First-principles data

Calculations on MgTiTa2O8 [P2] with PBE yield a harmonic mean of the directional hole effective masses of 2.031 m0.
With HSE06, we obtain for a nanosheet of ordered PbS0.5Se0.5 (remark: doubtful) an E_vac − E_CBM of 2.77 eV.
As measured, Ga0.5Al0.5N (alloy, P63mc) has an electronic permittivity of 4.4 (film, in the basal plane, infrared ellipsometry). Calculations on trigonal ordered Ga0.5Al0.5N [P3m1, No. 156] (+1.5% (0001) biaxial strain) with PBE yield a lowest optical-branch frequency at the BZ center (negative for an imaginary mode) of 185.8 cm^-1, an average electronic part of the relative permittivity of 5.242, a long-wavelength refractive index n∞ averaged over polarisation directions of 2.289 and a linear birefringence (e-ray index minus o-ray index) of 0.020.
Calculations on orthorhombic Ag2Cu7NiPt2 [Pmm2, No. 25] with SevenNet-l3i5 (machine-learned potential) yield an arithmetic mean of the Voigt and Reuss shear moduli of 51.96 GPa, an aggregate Young's modulus Y (VRH) of 140.5 GPa, a Hill-averaged Poisson ratio of 0.352, a longitudinal sound velocity vl (polycrystalline) of 4.472 km/s, a polycrystalline transverse sound velocity of 2.138 km/s and a Debye temperature ΘD from the average sound velocity of 300.6 K.
With PBEsol, we obtain for AuAgBr2 [R3m] a heat of formation of -0.13 eV/atom.
Calculations on PtMo3Te8 [Pmm2] (+1.5% biaxial strain in the (010) plane) with rVV10 yield an average volume per atom of 27.4 Å3/atom.
Calculations on cubic MnS2 [Pa-3, No. 205] with SCAN yield a magnetization M of 0.33 μB per atom.
Calculations on In3AlP4 [Cm] (-1.6% uniaxial strain along [001]) with PBE yield an E(ε) − E(0) of 1.981 meV per atom and a uniaxial stress σ (positive in tension) of -1.477 GPa.
Calculations on WSSe [P-6m2] (+1.5% biaxial strain in the (0001) plane) with GFN1-xTB (tight binding) yield an E(ε) − E(0) of 5.356 meV per atom and an average in-plane stress (tensile positive) of 3.115 GPa.
Calculations on cubic GaS [F-43m, No. 216] with r2SCAN (remark: doubtful: it includes the strain energy of another functional's geometry) yield a relative energy vs. the R-3m polymorph of 557.9 meV per atom.
With LDA, we obtain for monoclinic AlBIn2N4 [Pm, No. 6] (remark: doubtful: it includes the strain energy of another functional's geometry) a heat of formation of -0.65 eV/atom.
With PBEsol, we obtain for Au4PF [P-43m] a lowest optical-branch frequency at the BZ center (negative for an imaginary mode) of -25.17 cm^-1.